Calculated properties

tetragonal perovskite PbTiO3, +2.4% biaxial strain in the (100) plane by PBE0 → calculated smallest direct gap 4.476 eV
Ga2Al2SiO8 (space group #12) by optB88-vdW → calculated smallest direct gap 3.796 eV
beta-NaS, +2% biaxial strain in the (0001) plane by GW (G0W0@PBEsol) → calculated smallest direct gap 2.911 eV
Au2ClBr (space group I41md), -3.6% biaxial strain in the (001) plane by PBE+D3(BJ) → calculated smallest direct gap 2.126 eV
Cs6CuAgO2 (space group #187), -1.5% biaxial strain in the (0001) plane, other dimensions held by HSE (remark: doubtful: the differences between the cells may be largely numerical noise or rounding) → calculated smallest direct gap 2.321 eV
K2HgO2 (space group I4/mmm), -1% uniaxial strain along [110] by GGA-PBEsol → calculated smallest direct gap 2.179 eV
YInGa2O6 (space group #155) by HSE06@PBE → calculated smallest direct gap 3.539 eV
Sb2Te3, nanosheet, +1% biaxial strain in its plane by r²SCAN → calculated smallest direct gap 0.963 eV
RbCa4AsO3 (space group #187), -1.6% uniaxial strain along [0001] by HSE06@PBE → calculated smallest direct gap 2.384 eV
PbFCl (space group F-43m) by GGA-PBE → calculated smallest direct gap 4.161 eV; vs experiment: PbFCl (P4/nmm): band gap 5.2 eV (single crystal, reflection spectroscopy)
InGa3S4 (space group #156), on the lattice of InGa3Se4 by r2SCAN+D3(BJ) → calculated smallest direct gap 1.157 eV
Ge2BiAlS5 (space group #156) by LDA → calculated smallest direct gap 0.698 eV
InAlSb2 (space group P-4m2), at 8 GPa by r2SCAN+D3(BJ) → calculated smallest direct gap 1.436 eV
zinc-blende GaN (space group F-43m) by r²SCAN → calculated smallest direct gap 2.348 eV; vs experiment: band gap 3.3 eV (cubic)
B2NP (space group #160), +1.6% biaxial strain in the (11-20) plane by B3LYP → calculated smallest direct gap 2.622 eV
HfTi2SnO8 (space group Imm2) by MS2 → calculated smallest direct gap 2.217 eV
spinel MgSc2S4 by HSE → calculated smallest direct gap 2.616 eV; vs experiment: band gap 3.0 eV (powder, 300 K, optical)
Al5BN6 (space group #146), +0.5% biaxial strain in the (0001) plane by PBE0@PBE → calculated smallest direct gap 6.341 eV
GeSiO4 (space group #150) by GGA-PBE → calculated smallest direct gap 3.847 eV
Sn2SeTe3, sheet by r²SCAN → calculated smallest direct gap 0.757 eV
Pb2TiSnO6 (space group #123) by GGA-PBEsol → calculated smallest direct gap 1.825 eV
Cs2GeCl6 (space group Fm-3m) by GW (G0W0@PBE) → calculated smallest direct gap 4.822 eV
MgCl2 (space group #136), +2% biaxial strain in the (001) plane by PBEsol+D3 → calculated smallest direct gap 4.578 eV; vs experiment: unstrained MgCl2 (R-3m): band gap 7.5 eV (estimated from Cl K X-ray emission and absorption spectra)
Sc2BN3 (space group #164) by GGA-PBE (remark: doubtful: the gap is so narrow that the bands may be crossed or inverted) → calculated smallest direct gap 1.587 eV